DFT results

TM gives zinc blende MgTe a calculated band gap of 2.78 eV. In experiments on it, the band gap is 3.6 eV.
r²SCAN0 predicts that ZrHf2SSe5 (P3m1) has a calculated band gap of 1.97 eV.
HSE06 gives monoclinic ZnSnSb$_2$ (Cm) a calculated band gap of 0.00 eV. In experiments on ZnSnSb2 (phase not stated), the band gap is 0.4 eV (298 K).
HSE06 gives hexagonal CsY$_2$TlS$_4$ (P$\bar{6}$m2) (lattice parameters set to CsY$_2$TlSe$_4$ values) a calculated band gap of 2.69 eV.
optB88-vdW gives monoclinic GeIBr$_2$ (C2/m) (under 8 GPa pressure) a calculated band gap of 1.15 eV.
HSE06 predicts that c-BAs (uniaxial strain ∥ [110]: +1.6%, transverse dimensions constant) has a calculated band gap of 1.73 eV. Measurements on unstrained BAs (zincblende, F-43m) find a band gap of 1.82 eV.
r2SCAN predicts that tetragonal Ti$_2$SiC (P4/mmm) (uniaxial strain ε = -1% along [100]) has a calculated band gap of 0.00 eV.
WC predicts that monoclinic Sc$_3$In$_3$Ga$_2$N$_8$ (P2/m) has a calculated band gap of 1.26 eV.
HSE06 gives monoclinic Nb$_2$Zr$_4$B$_3$C (C2) a calculated band gap of 0.00 eV.
HSE06 predicts that tetragonal AlW$_4$ (I4/m) has a calculated band gap of 0.00 eV.
r²SCAN+D3(BJ) gives monoclinic Mg$_6$TeS$_5$ (Cm) a calculated band gap of 3.14 eV.
optB88-vdW predicts that tetragonal Y$_2$ZnAl (P4/mmm) has a calculated band gap of 0.00 eV.
MS2 predicts that LiScSTe (P3m1) has a calculated band gap of 1.26 eV.
PBEsol predicts that Ga2AlP2Bi (Imm2) has a calculated band gap of 0.00 eV.
HSE06 gives tetragonal CsLiMnTe$_2$ (I$\bar{4}$m2) ((001) plane strained biaxially by +1.6%, remaining dimensions unchanged) (remark: not the ground state) a calculated band gap of 2.32 eV.
HSE06 predicts that tetragonal WRu$_3$Cu$_2$ (P4/mmm) (lattice parameters set to WPt$_3$Cu$_2$ values) has a calculated band gap of 0.00 eV.
HSE06 predicts that tetragonal YZrInGa (P4mm) (lattice parameters set to ScZrInGa values) has a calculated band gap of 0.00 eV.
HSEsol gives orthorhombic YInTe$_2$ (Amm2) a calculated band gap of 0.16 eV.
r²SCAN+rVV10 predicts that CuSiS3 (C2/m) has a calculated band gap of 0.00 eV.
HSE06 predicts that hexagonal WNi$_2$Al (P6$_3$/mmc) has a calculated band gap of 0.00 eV.
LDA predicts that Sr3ZnN2O (P4/mmm) has a calculated band gap of 0.80 eV.
HSE06 predicts that Ca2Co2BSi (Immm) has a calculated band gap of 0.00 eV.
r²SCAN0 predicts that wurtzite-derived Mg$_2$PN$_3$ has a calculated band gap of 6.18 eV. Experiment gives it a band gap of 5.3 eV (powder, N K-edge X-ray emission and absorption spectroscopy).
HSE06 predicts that monoclinic ordered Si$_{2.5}$Ge$_{0.5}$P$_4$ (Cc) has a calculated band gap of 1.19 eV.
HSE06 gives orthorhombic Cu$_2$SnS$_2$Se (Imm2) a calculated band gap of 0.66 eV.
r²SCAN+D3(BJ) predicts that Sr2AuSb (Amm2) (remark: doubtful: the gap is so narrow that the bands may be crossed or inverted) has a calculated band gap of 0.07 eV.
MS-PBEl predicts that vacancy-ordered double perovskite Cs2SnBr6 (Fm-3m) has a calculated band gap of 2.12 eV.
HSE06 gives monoclinic AgCuIn$_2$Se$_2$Te$_2$ (C2) a calculated band gap of 0.83 eV.
HSE06 predicts that tetragonal HfTi$_2$Pt$_4$As$_4$ (I$\bar{4}$2m) has a calculated band gap of 1.33 eV.
PBEsol gives Ti2Ge (I4/mcm) (on the lattice of Hf2Ge) a calculated band gap of 0.00 eV.
OFR2 gives tetragonal InGa$_2$Zn (P4/mmm) (lattice parameters set to InGa$_2$Sn values) a calculated band gap of 0.00 eV.
r2SCAN predicts that hexagonal ZnTe (P6$_4$22) has a calculated band gap of 0.98 eV. When ZnTe (zinc blende, F-43m) is measured, the band gap is 2.25 eV.